Simulation summary

With B3PW91, we obtain for Al$_{3}$PAsSb [P3m1] (+0.8% (11$\bar{2}$0) biaxial strain) a computed E$_{g}$^dir of 1.677 eV. Calculations on RbSbTe$_{2}$ [R3m] (using the KSbTe$_{2}$ cell parameters) with PBEsol+D3(BJ) yield a computed E$_{g}$^dir of 1.108 eV. With rVV10, we obtain for SAt [P-1] (on the lattice of SeAt) a computed E$_{g}$^dir of 0.621 eV. Calculations on Al$_{2}$B$_{3}$N$_{4}$As [Imm2] with HISS yield a computed E$_{g}$^dir of 1.825 eV. As measured, AgBr (phase not stated) has a smallest direct gap of 4.44 eV (4.2 K, exciton peak plus binding energy, optical absorption). With HSE06 hybrid DFT, we obtain for rock-salt AgBr [Fm-3m] a computed E$_{g}$^dir of 3.701 eV. With DFT-LDA, we obtain for AgCd$_{2}$InS$_{4}$ [I$\bar{4}$2m] (under 6 GPa pressure) a computed E$_{g}$^dir of 0.634 eV. Measurements on unstrained MgSe (zinc blende, F-43m) find a band gap of 4.05 eV (300 K). With MS1, we obtain for zinc-blende MgSe [F-43m] (-0.75% biaxial strain in the (110) plane) a computed E$_{g}$^dir of 3.504 eV. Calculations on RbBaAs [F$\bar{4}$3m] (using the RbBaP cell parameters) with SCAN0 yield a computed E$_{g}$^dir of 2.534 eV. With HISS, we obtain for MgCd3Pb2O8 [R-3m] (on the lattice of MgCd3Sn2O8) a computed E$_{g}$^dir of 1.885 eV. With HSE06 hybrid DFT, we obtain for Ga$_{3}$AlP$_{4}$ [Pmm2] a computed E$_{g}$^dir of 2.319 eV. As measured, InAs (wurtzite, P63mc) has a band gap of 0.48 eV (nanostructure, 10 K, polarized photocurrent spectroscopy). Calculations on wurtzite indium arsenide [P6$_{3}$mc] (-4.5% (0001) biaxial strain) with HSE06 hybrid DFT yield a computed E$_{g}$^dir of 0.423 eV. Calculations on Li3PSe3S [Cm] with PBEsol0 yield a computed E$_{g}$^dir of 3.799 eV. With RS-DDH, we obtain for NaBaSF [P4/nmm] (+1.2% axial strain in the [001] direction) a computed E$_{g}$^dir of 5.321 eV. With MS-B86bl, we obtain for CsMgCuSe$_{2}$ [Cmme] a computed E$_{g}$^dir of 2.487 eV. With r²SCAN+D3(BJ), we obtain for AlPS$_{4}$ (aluminum thiophosphate) [I222] a computed E$_{g}$^dir of 3.050 eV. With DD-PBE0, we obtain for Se4O9 [R-3] (-3% biaxial strain in the (0001) plane, other dimensions held) a computed E$_{g}$^dir of 3.575 eV. With DFT (PBEsol), we obtain for KMgSb [P4/nmm] a computed E$_{g}$^dir of 1.310 eV. With DFT-LDA, we obtain for CsScS$_{2}$O$_{8}$ [P$\bar{3}$m1] a computed E$_{g}$^dir of 4.297 eV. With BLYP, we obtain for MgSeO$_{4}$ (magnesium selenate) [Cmcm] a computed E$_{g}$^dir of 3.403 eV. With AM05, we obtain for NaLi$_{2}$BrI$_{2}$ [I4/mmm] (under 3 GPa pressure) a computed E$_{g}$^dir of 4.402 eV. Calculations on Tl$_{2}$SeI$_{4}$ [I4/mmm] with DFT-LDA yield a computed E$_{g}$^dir of 1.084 eV. Calculations on MgSc2O4 [Fd-3m] with HSE06 hybrid DFT yield a computed E$_{g}$^dir of 5.726 eV. With GW (G0W0 from PBEsol), we obtain for YAuS$_{2}$ [C2/m] (using the YAuSe$_{2}$ cell parameters) a computed E$_{g}$^dir of 3.730 eV. Calculations on Ga$_{3}$NP$_{2}$ [C222] (using the Al$_{3}$NP$_{2}$ cell parameters) with B3PW91 yield a computed E$_{g}$^dir of 1.373 eV.